Computed values

GGA-PBE predicts that InSc2YN4 in I-4m2 (+2% biaxial strain in the (001) plane, other dimensions held) has a min. optical phonon freq. at Γ (imag. as negative) of 46.98 cm⁻¹.

r²SCAN+rVV10 predicts that SnZrSr2O6 in I4/m (+1.5% biaxial strain in the (001) plane) has a computed smallest direct gap of 4.616 eV.

GGA-PBEsol gives VO2 in I4/mmm a net spin moment of 0.3 μB/atom.

rigid-ion Morse (force field) predicts that TiZrBa2O6 in Fm-3m (-1.5% uniaxial strain along [111], other dimensions held) has an E_strain of 3.057 meV/atom and a uniaxial stress σ (positive in tension) of -4.824 GPa.

PBE+D3(BJ) gives zinc-blende ZnS in F-43m a formation energy from the elements of -0.9 eV per atom. When it is measured, the formation enthalpy is -202.9 kJ/mol (sphalerite, 298 K).

GGA-PBEsol predicts that Li4OI2 in I4/mmm has an electron band mass of 0.65 m0.

PET-OMat-S (machine-learned potential) gives CrNaF3 in Cmcm (remark: without LO-TO splitting) a maximum zone-center phonon frequency (no LO-TO splitting) of 491 cm⁻¹.

PET-OMat-S (machine-learned potential) predicts that Ni5PtCo3Fe3 in Pm has a formation energy from the elements of -0.1 eV per atom.

PET-MAD-S 1.6 (machine-learned potential) predicts that Mg4SrBaSb4 in P-3m1 has a K0 of 37 GPa.

GGA-PBEsol gives Si8C3Ge5 in Cm a shortest C–neighbor distance in the first coordination shell of 1.874 Å and a longest C bond length in the first coordination shell of 2.063 Å.

GGA-PBE gives β-Mn2V2O7 in C2/m (+1% biaxial strain in the (100) plane) an atomic volume of 13 A^3/atom. In experiments on unstrained Mn2V2O7 (C2/m), the volume is 12.85 Å³/atom (diffraction).

r²SCAN predicts that Hf2Nb2CN3 in Pm has an atomic volume of 11 A^3/atom.

revPBE predicts that cubic perovskite TiBaO3 (at 4 GPa) has a computed E_gap of 1.7 eV. As measured, TiBaO3 (Pm-3m) at ambient pressure has a band gap of 3.41 eV (thermal gap from high-temperature equilibrium conductivity (above 600 C), conductivity minimum vs PO2).

r²SCAN predicts that MoWS2Se2 in P-6m2 (remark: doubtful: it includes the strain energy of another functional's geometry) has a formation energy from the elements of -0.8 eV per atom.

SCAN predicts that Ti3TaSi4 in Pmmm has a density of states within about 0.2 eV of the Fermi energy of 0.525 states/eV per atom.

PET-OMAD-S (machine-learned potential) gives AlGaInP3 in Imm2 an atomic volume of 22 A^3/atom.

MACE-MPA-0 (machine-learned potential) gives AlSc4BN6 in P3m1 a formation energy from the elements of -1.3 eV per atom.

GFN1-xTB (tight binding) predicts that Ga4InN5 in R-3m (+1% biaxial strain in the (0001) plane, other dimensions held) has an E_strain of 2.089 meV/atom and an average in-plane stress (tensile positive) of 2.786 GPa.

GGA-PBEsol predicts that γ''-FeN (+2.4% biaxial strain in the (001) plane, other dimensions held) has a mean nearest-neighbour (NN) spacing of 1.842 Å, a shortest Fe–neighbor distance in the first coordination shell of 1.842 Å and a longest Fe bond length in the first coordination shell of 1.842 Å.

DFT-LDA gives MoWV2S8 in P-6m2 (+0.75% biaxial strain in the (0001) plane) (remark: doubtful) an E_strain of 1.739 meV/atom and an average in-plane stress (tensile positive) of 2.124 GPa.

GGA-PBEsol predicts that InCu2ScO4 in C2/m has an atomic volume of 13 A^3/atom.

GGA-PBEsol predicts that an atomically thin sheet of MoS2 has a conduction band minimum below the vacuum level of 4.1 eV.

PET-OMAD-S+D3(BJ) (machine-learned potential) gives scheelite-type MoCaO4 a min. optical phonon freq. at Γ (imag. as negative) of 103.0 cm⁻¹.

GGA-PBE predicts that Pt3NiAl4 in R3 has a unit cell dimension a of 6.869 Å, a lattice parameter c of 8.403 Å, a ρ_calc of 10.91 g/cc, a mean nearest-neighbour (NN) spacing of 2.533 Å, a shortest Pt–neighbor distance in the first coordination shell of 2.534 Å and a longest Pt bond length in the first coordination shell of 3.045 Å.